First-principles data

1. VZrTi2N4 (space group P4/mmm): PBEsol (remark: without LO-TO splitting) maximum zone-center phonon frequency (no LO-TO splitting) 665 cm^-1
2. PbMg2N2 (space group P-3m1, no. 164): r2SCAN (remark: without LO-TO splitting) maximum zone-center phonon frequency (no LO-TO splitting) 476 cm^-1
3. B2 LuAu, +3% (001) biaxial strain: CHGNet 0.3.0 (machine-learned potential) (remark: without LO-TO splitting) maximum zone-center phonon frequency (no LO-TO splitting) 53 cm^-1
4. Au3Pb (space group Pm-3m): EAM (force field) (remark: without LO-TO splitting) maximum zone-center phonon frequency (no LO-TO splitting) 115 cm^-1
5. B2 MgAu (space group Pm-3m): PET-OMAD-S (machine-learned potential) (remark: without LO-TO splitting) maximum zone-center phonon frequency (no LO-TO splitting) 205 cm^-1
6. TiVC2 (space group P-4m2, no. 115): PBEsol (remark: without LO-TO splitting) maximum zone-center phonon frequency (no LO-TO splitting) 706 cm^-1
7. wurtzite zinc(II) oxide, +1.6% (0001) biaxial strain: PBEsol (remark: without LO-TO splitting) maximum zone-center phonon frequency (no LO-TO splitting) 517 cm^-1; vs measured: unstrained ZnO (P63mc): highest zone-centre phonon = 551.7 cm⁻¹ (single crystal, 10 K, inelastic neutron scattering)
8. rock salt hafnium mononitride, pressure: 6 GPa: PBEsol (remark: without LO-TO splitting) maximum zone-center phonon frequency (no LO-TO splitting) 531 cm^-1
9. platinum monosulfide (space group P4_2/mmc, no. 131), pressure: 2.5 GPa: PET-OMAD-S (machine-learned potential) (remark: without LO-TO splitting) maximum zone-center phonon frequency (no LO-TO splitting) 473 cm^-1
10. double perovskite cesium sodium yttrium fluoride: PBEsol (remark: without LO-TO splitting) maximum zone-center phonon frequency (no LO-TO splitting) 470 cm^-1; vs measured: highest zone-centre phonon = 468 cm⁻¹
11. Li2AuIn (space group F-43m, no. 216): PET-OMAD-S (machine-learned potential) (remark: without LO-TO splitting) maximum zone-center phonon frequency (no LO-TO splitting) 356 cm^-1
12. half-Heusler lithium zinc nitride: PBEsol (remark: without LO-TO splitting) maximum zone-center phonon frequency (no LO-TO splitting) 483 cm^-1
13. SiTaC2 (space group R-3m, no. 166): PBEsol (remark: without LO-TO splitting) maximum zone-center phonon frequency (no LO-TO splitting) 746 cm^-1
14. TaW2 (space group I4/mmm, no. 139), in the unit cell of TaNi2: PBEsol (remark: without LO-TO splitting) maximum zone-center phonon frequency (no LO-TO splitting) 296 cm^-1
15. YGa2 (space group P6/mmm, no. 191), -1.5% (11-20) biaxial strain: PET-OMAD-S (machine-learned potential) (remark: without LO-TO splitting) maximum zone-center phonon frequency (no LO-TO splitting) 283 cm^-1
16. cubic boron monoarsenide (space group F-43m, no. 216), +1.2% strain applied along the [111] axis: PBEsol (remark: without LO-TO splitting) maximum zone-center phonon frequency (no LO-TO splitting) 689 cm^-1; vs measured: unstrained BAs (zinc blende, F-43m): highest zone-centre phonon = 698 cm⁻¹ (single crystal, 294 K, Raman spectroscopy)
17. MoAg2 (space group Immm, no. 71): PET-OMat-S (machine-learned potential) (remark: without LO-TO splitting) maximum zone-center phonon frequency (no LO-TO splitting) 171 cm^-1
18. Ga2YN3 (space group I-4m2): PET-OMAD-S (machine-learned potential) (remark: without LO-TO splitting) maximum zone-center phonon frequency (no LO-TO splitting) 637 cm^-1
19. yttrium hypocarbide (space group R-3m, no. 166), -1.5% strain applied along the [0001] axis: r2SCAN (remark: without LO-TO splitting) maximum zone-center phonon frequency (no LO-TO splitting) 401 cm^-1
20. CaCl2 (space group Fm-3m): PBEsol (remark: without LO-TO splitting) maximum zone-center phonon frequency (no LO-TO splitting) 194 cm^-1
21. OsO2 (space group P42/mnm): PBEsol (remark: without LO-TO splitting) maximum zone-center phonon frequency (no LO-TO splitting) 742 cm^-1; vs measured: highest zone-centre phonon = 725 cm⁻¹ (single crystal, 295 K, Raman)
22. LaAg3B2 (space group P6/mmm, no. 191): PET-MAD-S 1.6 (machine-learned potential) (remark: without LO-TO splitting) maximum zone-center phonon frequency (no LO-TO splitting) 444 cm^-1
23. CrB-type nickel monoboride, +1% (001) biaxial strain: PET-MAD-S 1.6 (machine-learned potential) (remark: without LO-TO splitting) maximum zone-center phonon frequency (no LO-TO splitting) 734 cm^-1
24. rock salt strontium sulphide (space group Fm-3m, no. 225): r2SCAN (remark: without LO-TO splitting) maximum zone-center phonon frequency (no LO-TO splitting) 185 cm^-1; vs measured: zone-centre TO phonon = 185 cm⁻¹